crystal, space group, system, theory, remark, result, lab value
Rb2LiInCl6, "P4/mmm, no. 123", on the lattice of Cs2LiInCl6, PBEsol, -, bulk modulus 18 GPa, -
Fe2Ni, P-3m1, -, PW91, -, net magnetic moment 1.98 μB per atom, -
Al3Ni, "Pm-3m, no. 221", -, SevenNet-0 (machine-learned potential), -, longitudinal speed of sound in a polycrystal 5.667 km/s; transverse speed of sound in a polycrystal 2.239 km/s; elastic Debye temperature 312.2 K, -
K2Ti2MnO7, "P21212, no. 18", -, PBE+U, -, volume 17.6 Å³ per atom, -
MnFeCo2Ni4, "C2/m, no. 12", -, PBEsol, -, lattice constant a 8.540 Å; lattice constant b 4.923 Å; lattice constant c 4.952 Å; density 9.061 g/cm³; mean distance to the nearest neighbour 2.462 Å; β of the conventional cell 125.3 °, -
Mn2CoPd, "P4/mmm, no. 123", -, LDA, doubtful: it includes the strain energy of another functional's geometry, formation energy 0.21 eV per atom, -
ScCdInO4, "Imma, no. 74", "+3% uniaxial strain along [100], other dimensions held", PBE, -, calculated band gap 1.67 eV, -
cubic PbTiO3, Pm-3m, started as Pmmm, PBE0, -, calculated smallest direct gap 3.456 eV, -
AuIn3, Pm-3n, -, r2SCAN+SOC, -, volume 23.5 Å³ per atom, -
InGaSb2, "Cm, no. 8", -1.2% biaxial strain in the (100) plane, PET-OMAD-S (machine-learned potential), -, "energy relative to the unstrained cell 2.710 meV/atom; mean in-plane stress, positive in tension -1.158 GPa", -
InGa2Al3N6, "Cm, no. 8", -, PBEsol, -, lattice constant a 5.549 Å; lattice constant b 9.599 Å; lattice constant c 5.171 Å; density 5.055 g/cm³; mean distance to the nearest neighbour 1.920 Å; β of the conventional cell 90.05 °, -
AlB2-type hafnium diboride, "P6/mmm, no. 191", +0.8% biaxial strain in the (0001) plane, LDA (VWN)+SOC, -, calculated band gap 0.00 eV, "unstrained HfB2 (P6/mmm): band gap = 0 eV (a metal, no gap)"
SnGeS2, "P4/mmm, no. 123", -, LDA, -, shear modulus (Hill average) 37.84 GPa; Young's modulus (Hill average) 96.07 GPa; elastic constant C11 117.8 GPa; elastic constant C12 75.40 GPa; elastic constant C13 14.44 GPa; elastic constant C33 181.0 GPa, -
HfTaC, "R3m, no. 160", -, SevenNet-0 (machine-learned potential), -, elastic constant C44 35.51 GPa; Poisson's ratio (Hill average) 0.371; longitudinal speed of sound in a polycrystal 4.577 km/s; transverse speed of sound in a polycrystal 2.074 km/s; elastic Debye temperature 281.5 K, -
CdHgZn2Se4, "P3m1, no. 156", +2% biaxial strain in the (11-20) plane, PBE, -, lattice constant a 4.263 Å; lattice constant c 14.22 Å; density 5.745 g/cm³; mean distance to the nearest neighbour 2.562 Å; shortest distance from Hg to its first shell of neighbours 2.687 Å; longest distance from Hg to its first shell of neighbours 2.708 Å, -
cubic boron monoarsenide, -, -0.8% biaxial strain in the (001) plane, GFN1-xTB (tight binding), without LO-TO splitting, highest zone-center phonon frequency 714 cm⁻¹, "unstrained BAs (zinc blende, F-43m): highest zone-centre phonon = 698 cm⁻¹ (single crystal, 294 K, Raman spectroscopy)"
GeSi3O8, "C2/m, no. 12", -, PBEsol, -, shortest distance from Ge to its first shell of neighbours 1.861 Å; longest distance from Ge to its first shell of neighbours 1.898 Å, -
ilmenite silver bismuthate, -, +3.6% uniaxial strain along [0001], r2SCAN, -, "density of states within about 0.2 eV of the Fermi level 0.561 states/eV per atom; energy relative to the unstrained cell 2.934 meV/atom; uniaxial stress, positive in tension 1.894 GPa", -
w-BN, P63mc, +1% biaxial strain in the (0001) plane, HSEsol, -, calculated smallest direct gap 9.670 eV, "BN (hexagonal (layered), P63/mmc): smallest direct gap = 6.42 eV (film, 300 K, photocurrent excitation spectroscopy)"
erniggliite (Tl2As2SnS6), -, "+2.4% biaxial strain in the (0001) plane, other dimensions held", PBE, -, calculated band gap 0.81 eV, "unstrained Tl2As2SnS6 (P-3): optical gap = 1.68 eV (at an unstated temperature, by diffuse reflectance)"
tungsten(IV) sulfide, "Pnma, no. 62", -, rVV10, -, density 7.195 g/cm³; mean distance to the nearest neighbour 2.444 Å; lattice constant a 5.777 Å; lattice constant b 3.282 Å; lattice constant c 12.07 Å; mean distance from the S site to its 3 nearest neighbours 2.472 Å, "WS2 (hexagonal, P63/mmc): density = 7.6 g/cm³ (298 K)"
Sn3SiO8, "Pmm2, no. 25", -, optB86b-vdW, -, mean electron effective mass 0.23 electron masses, -
η-Cu2In, P63/mmc, -, PBE, -, density of states within about 0.2 eV of the Fermi level 0.187 states/eV per atom, -
Chevrel phase Mo6InS8, -, -2.25% biaxial strain in the (0001) plane, PBEsol, -, strain normal to the (0001) plane 3.118 %, -